First-principles data

According to DFT-PBEsol, Al₆N₅P (P31m) (under biaxial strain of -1.2% in the (0001) plane) has a volume of 11.5 Å³ per atom. Experiment gives unstrained AlNaCs2F6 (R-3m) a volume of 16.42 Å³/atom (diffraction). At the DFT-HSE06 level, cubic AlNaCs₂F₆ (under biaxial strain of +1% in the (001) plane) shows a volume of 16.4 Å³ per atom.